| crystal | symmetry | system | lab value | theory | calculated bandgap [eV] |
|---|---|---|---|---|---|
| tetragonal TaAg2NaS4 | I-42m, no. 121 | - | - | r2SCAN+rVV10 | 1.48 |
| monoclinic AuAg2SbS3 | Cc, no. 9 | - | - | HSE06 | 1.97 |
| hexagonal Bi5HfLa3 | P63/mcm, no. 193 | - | - | HSE06 | 0.00 |
| rhombohedral Fe3CuO6 | R32, no. 155 | - | - | HSE06 | 1.84 |
| hexagonal NbMn2N2H | P63/mmc, no. 194 | - | - | PBE | 0.00 |
| AgWF8 | P21 | - | - | r2SCAN+U | 0.87 |
| tetragonal ZnCdHg2Te4 | I-42m, no. 121 | - | - | r2SCAN+rVV10 | 0.41 |
| tetragonal FeBaNaH7 | P-421m, no. 113 | no spin | - | r²SCAN | 1.78 |
| tetragonal SnHgAg2S4 | I-4, no. 82 | - | SnHgAg2S4 (wurtzite-stannite, Pmn21): band gap = 1.32 eV | DD-r2SCANH with spin-orbit coupling | 1.12 |
| orthorhombic NbNCl | Pmmn, no. 59 | - | - | HSE06+D3 | 0.00 |
| monoclinic TiGe2O6 | C2, no. 5 | - | - | HSE06 | 6.12 |
| CsAcCl4 | I41/amd | no spin | - | PBE | 4.92 |
| low-cristobalite AlPO4 | C2221, no. 20 | - | AlPO4 (phase not stated): optical gap = 8.1 eV | r²SCAN | 6.31 |
| ZnHf(BO3)2 | P-31c | - | - | PBE | 4.60 |
| tetragonal GaInCu2Se4 | I-4, no. 82 | - | - | HSEsol | 1.12 |
| hexagonal TiBaSe3 | P63mc, no. 186 | - | TiBaSe3 (P31c): band gap = 0.2 eV (lowest absorption edge in polarised infrared transmission) | r²SCAN | 0.00 |
| monoclinic Si4O9H2 | C2/c, no. 15 | - | - | DD-r2SCANH | 10.54 |
| orthorhombic IrRhY | Imma, no. 74 | - | - | HSE06 | 0.00 |
| tetragonal AlTl3F6 | I4/mmm, no. 139 | - | - | DD-r2SCANH with spin-orbit coupling | 5.10 |
| GaTaO4 | Pc | - | GaTaO4 (P2/c): band gap = 4.61 eV (powder, diffuse reflectance) | HSE06 | 4.89 |
| Ca2AuZnGe2 | Pmc21 | - | - | r²SCAN | 0.00 |
| orthorhombic FeCrB | Ima2, no. 46 | - | - | PBE | 0.00 |
| rhombohedral Hg8Au | R-3m, no. 166 | - | - | r²SCAN | 0.00 |
| Sr2CmTaO6 | P1 | - | - | HSE06 | 4.74 |